Volume, by material and method

C4H8O2S2 (P21/c): calculated: r2SCAN+rVV10 9.61 Å³/atom | lab: 9.87 Å³/atom (110 K, diffraction)
Cs3Er2Br9 (R-3c): calculated: r2SCAN+rVV10 35.54 Å³/atom | lab: 35.51 Å³/atom (diffraction)
Cr3C2 (Pnma): calculated: MACE-MPA-0 (machine-learned potential) 8.557 Å³/atom; OFR2 8.63 Å³/atom; LDA 8.31 Å³/atom; PBE 8.75 Å³/atom; PBEsol 8.5 Å³/atom; PBE0 9.18 Å³/atom; PET-OMat (a learned potential that was trained on PBE), at its own relaxed structure and not DFT's 8.74 Å³/atom; HSE06 8.401 Å³/atom | lab: 9.02 Å³/atom (diffraction); 8.98 Å³/atom (diffraction)
Li2GeO3 (Cmc21): calculated: HSE06 10.62 Å³/atom; r²SCAN 10.56 Å³/atom; revPBE 11.42 Å³/atom; PBE0 10.62 Å³/atom; LDA 10.09 Å³/atom; PBE 11.01 Å³/atom; SevenNet-l3i5 (machine-learned potential) 11.1 Å³/atom; vdW-DF3-opt2 10.67 Å³/atom | lab: 10.66 Å³/atom (diffraction)
Sc(NO3)3·5H2O (P-1): calculated: r2SCAN+rVV10 9.52 Å³/atom | lab: 10.17 Å³/atom (173 K, diffraction)
C8H5F (P21): calculated: r2SCAN+rVV10 10.19 Å³/atom | lab: 10.96 Å³/atom (90 K, diffraction); 10.87 Å³/atom (90 K, diffraction)
C4H9Cl3Sn (P21/m): calculated: r2SCAN+rVV10 12.78 Å³/atom | lab: 13.46 Å³/atom (203 K, diffraction)
Ni3(BO3)2 (Pnnm): calculated: r²SCAN 9.04 Å³/atom; revPBE 9.55 Å³/atom; PBE 9.29 Å³/atom; PBEsol 8.86 Å³/atom; HSE06 9.1 Å³/atom; PBE0 9.09 Å³/atom; r2SCAN+D4 9.02 Å³/atom; LDA 8.51 Å³/atom | lab: 9.07 Å³/atom (diffraction)
C12H22Au2Cl6F4P2 (C2/m): calculated: r2SCAN+rVV10 12.08 Å³/atom | lab: 12.70 Å³/atom (178 K, diffraction)
C34H20 (C2): calculated: r2SCAN+rVV10 10.81 Å³/atom | lab: 11.76 Å³/atom (298 K, diffraction)
C6H11I3N2 (P-1): calculated: r2SCAN+rVV10 13.42 Å³/atom | lab: 13.83 Å³/atom (100 K, diffraction)
TlAuCl4 (C2/c): calculated: r2SCAN+rVV10 27.05 Å³/atom; optB86b-vdW 27.52 Å³/atom | lab: 28.26 Å³/atom (diffraction)